Simulation summary

| compound | symmetry | system | method | remark | result | experiment |
|---|---|---|---|---|---|---|
| Ba$_2$SrO$_3$ | No. 63 | - | LDA | - | enthalpy of formation -2.9 eV/atom | - |
| Mg$_4$ZnHgO$_6$ | No. 12 | - | PBEsol | - | volume per atom 10 Å³/atom | - |
| CaTiPt$_2$Ga | No. 119 | - | r2SCAN | - | volume per atom 19 Å³/atom | - |
| FeN | No. 139 | - | r2SCAN | - | volume per atom 9 Å³/atom | FeN (F-43m): volume = 9.99 Å³/atom (diffraction) |
| Ga₄TeSeS₂ | Cm, #8 | - | r²SCAN+D3(BJ) | - | lattice parameter along the a axis 16.44 Å; unit-cell edge length b 3.768 Å; unit-cell parameter c 6.478 Å; crystal density 4.574 g cm⁻³; mean nearest-neighbour (NN) spacing 2.395 Å; β (conventional cell) 95.85 degrees | - |
| HgScAu$_2$Si$_2$ | No. 38 | - | HSE06 | - | electronic density of states near the Fermi level (within about 0.4 eV) 0.236 states/eV per atom | - |
| Cd5HgZn2Se8 | P3m1 | - | PET-OMAD-S (machine-learned potential) | - | lowest ω$_{opt}$(Γ) (< 0 if imaginary) 16.17 cm^-1; average κ$_L$ at 300 K 1.515 W m⁻¹ K⁻¹; in-plane (⊥ c) lattice thermal conductivity at 300 K 1.768 W m⁻¹ K⁻¹; c-axis lattice thermal conductivity at 300 K 1.009 W m⁻¹ K⁻¹; average lattice thermal conductivity of the isotopically pure crystal at 300 K 1.537 W m⁻¹ K⁻¹ | - |
| Ir$_2$CoGa | No. 123 | - | HSE06 | not the ground state; doubtful | lowest ω$_{opt}$(Γ) (< 0 if imaginary) 91.37 cm^-1 | - |
| Sc$_4$SeS$_5$ | No. 6 | - | PBEsol | - | volume per atom 22 Å³/atom | - |
| Rh3Cu2In | P4/mmm | on the lattice of Rh3Zn2In | r2SCAN | - | electronic density of states near the Fermi level (within about 0.2 eV) 0.826 states/eV per atom; spin polarization around the Fermi energy -45.52 %; largest atomic spin magnetic moment 0.954 μB; Drude plasma energy ħω_p averaged over directions 4.945 eV; bare in-plane plasma frequency ω$_p$,ab 5.104 eV; c-axis Drude plasma frequency 4.609 eV | - |
| SrAuZnSi$_2$ | No. 119 | - | PBEsol | - | ρ(300 K) 16 uOhm cm | - |
| Rb$_4$HCl$_3$ | No. 65 | - | r²SCAN+D3(BJ)-ATM | doubtful | electron effective mass m* 0.93 m_0 | - |
| baddeleyite-type TiO$_2$ | - | biaxial ε$_∥$ = +1.5%, (001) plane | PET-MAD-S 1.6 (machine-learned potential) | doubtful; without LO-TO splitting | highest phonon wavenumber at q = 0 (without LO–TO splitting) 788 cm^-1 | unstrained TiO2 (rutile, P42/mnm): highest zone-centre phonon = 826 cm⁻¹ (Raman) |
| Mg$_2$Cd$_2$HgTe$_5$ | No. 160 | - | PBEsol | - | Debye temperature from elastic constants 159.7 K | - |
| In3GaP3As | Amm2 | - | GW (G0W0 from r²SCAN) | - | calculated smallest direct gap 1.247 eV | - |
| Ti$_6$PtAs$_2$ | No. 189 | - | LDA | - | enthalpy of formation -0.8 eV/atom | - |